Simulation summary

At the GW (G₀W₀@PBEsol) level, SiGe in R-3m shows a theoretical E<sub>g</sub> (direct) of 1.467 eV. At the DFT-PBEsol level, an atomically thin sheet of HZO shows a theoretical E<sub>g</sub> (direct) of 4.724 eV. According to DFT-HSE06, HfTi3O8 in C222 has a theoretical E<sub>g</sub> (direct) of 3.735 eV. At the GW (G₀W₀@PBE) level, K2Te in Fm-3m shows a theoretical E<sub>g</sub> (direct) of 4.023 eV. At the GFN1-xTB (tight binding) level, GeSi<sub>5</sub> in I-4m2 ((001) in-plane biaxial strain of -2.25%) shows a theoretical E<sub>g</sub> (direct) of 0.564 eV. According to DFT-PBEsol, sodium bismuth sulfide in R-3m has a theoretical E<sub>g</sub> (direct) of 1.510 eV. Experimentally, NaBiS2 (alloy, Fm-3m) has a band gap of 1.4 eV (nanostructure, optical absorption). At the DFT-PBE level, scandium phosphate in I-4 ((001) in-plane biaxial strain of +0.8%) shows a theoretical E<sub>g</sub> (direct) of 5.147 eV. According to PBEsol0, NaBr<sub>2</sub>F in P4/mmm (at 0.5 GPa) has a theoretical E<sub>g</sub> (direct) of 2.475 eV. At the PBE0@PBE level, Al<sub>5</sub>GaSb<sub>6</sub> in P31m shows a theoretical E<sub>g</sub> (direct) of 1.943 eV. According to GW (G₀W₀@PBE), AlBN<sub>2</sub> in Pmc2<sub>1</sub> (uniaxially strained by +3% along [100]) has a theoretical E<sub>g</sub> (direct) of 5.966 eV. At the DFT-r2SCAN level, LaLuAl2O6 in R32 shows a theoretical E<sub>g</sub> (direct) of 5.457 eV. At the DFT (LDA) level, Ge<sub>2</sub>SSe in Amm2 (at 1 GPa) shows a theoretical E<sub>g</sub> (direct) of 0.743 eV. In the lab, Ge2SSe (alloy, Pnma) at ambient pressure shows a smallest direct gap of 1.38 eV (polarised absorption and photoreflectance). According to SCAN, cubic perovskite lanthanum aluminate has a theoretical E<sub>g</sub> (direct) of 4.122 eV. Experimentally, LaAlO3 (perovskite, R-3c) has a band gap of 5.6 eV. According to GW (G₀W₀@PBE), MgAl<sub>2</sub>ZrO<sub>6</sub> in P4/mmm has a theoretical E<sub>g</sub> (direct) of 4.210 eV. At the PBE0@PBE level, a sheet of In3Al2GaSe4Te2 (+0.75% uniaxial strain along a shortest lattice vector) shows a theoretical E<sub>g</sub> (direct) of 3.024 eV. At the DFT-HSE06 level, ZnGaAlO<sub>4</sub> in Imma shows a theoretical E<sub>g</sub> (direct) of 5.188 eV.